InGaS2 (R3m), sheet, 2 layers / PBEsol / theoretical smallest valence-to-conduction band gap at the same k-point: 1.443 eV
WMoSeTe3 (Pm), freestanding sheet, 2 monolayers / PBE0@PBE / theoretical smallest valence-to-conduction band gap at the same k-point: 2.019 eV
In3Ga2P3As2 (Imm2), (010) slab, 8.2-Å-thick slab / PBEsol / theoretical smallest valence-to-conduction band gap at the same k-point: 0.906 eV
InGaNAs (R3m), (11-20) slab, 3.6-Å-thick slab / LDA / theoretical smallest valence-to-conduction band gap at the same k-point: 1.595 eV
Li4AgCl5 (I4/mmm), (100) slab, 5.6-Å-thick slab / HSE06 / theoretical smallest valence-to-conduction band gap at the same k-point: 2.769 eV
w-BN, (10-10) slab, 13.3-Å-thick slab / PBE0@PBE / theoretical smallest valence-to-conduction band gap at the same k-point: 6.981 eV [observed: BN (hexagonal (layered), P63/mmc): smallest direct gap = 6.42 eV (film, 300 K, photocurrent excitation spectroscopy)]
Mo3Se2S4 (P1), sheet, 2 layers / GLLB-SC / theoretical smallest valence-to-conduction band gap at the same k-point: 1.763 eV
GeSiO4 (Cc) / HSE06@PBE / theoretical smallest valence-to-conduction band gap at the same k-point: 6.231 eV
theta-Al2O3, (001) slab, 21.9-Å-thick slab / PBE0@PBE / theoretical smallest valence-to-conduction band gap at the same k-point: 5.368 eV [observed: bulk Al2O3 (α, R-3c): band gap = 8.7 eV (single crystal)]
InAlGaAs3 (C2221), (110) slab, 11.0-Å-thick slab / HSE06@PBE / theoretical smallest valence-to-conduction band gap at the same k-point: 0.752 eV
ZnGeN2 (R3m), (11-20) slab, 4.8-Å-thick slab / PBEsol / theoretical smallest valence-to-conduction band gap at the same k-point: 0.811 eV [observed: bulk ZnGeN2 (beta-NaFeO2-type orthorhombic, Pna21): band gap = 3.4 eV (powder, UV-vis diffuse reflectance)]
Si3Ge2Sn (P3m1), (11-20) slab, H-terminated 4.0 Å slab / PBEsol / theoretical smallest valence-to-conduction band gap at the same k-point: 2.009 eV
GaBP2 (P3m1) / optB88-vdW / theoretical smallest valence-to-conduction band gap at the same k-point: 1.132 eV
MgCdZnO3 (Cm), (010) surface, 8.3 Å film / HSE06@PBE / theoretical smallest valence-to-conduction band gap at the same k-point: 2.982 eV
CaO, (001) film, about 14 Å thick / PBEsol / theoretical smallest valence-to-conduction band gap at the same k-point: 3.073 eV
4H-SnS2, freestanding sheet, 2 monolayers / PBE0@PBE / theoretical smallest valence-to-conduction band gap at the same k-point: 3.193 eV [observed: bulk SnS2 (CdI2 type (C6), P-3m1): smallest direct gap = 2.88 eV (direct transition, optical absorption)]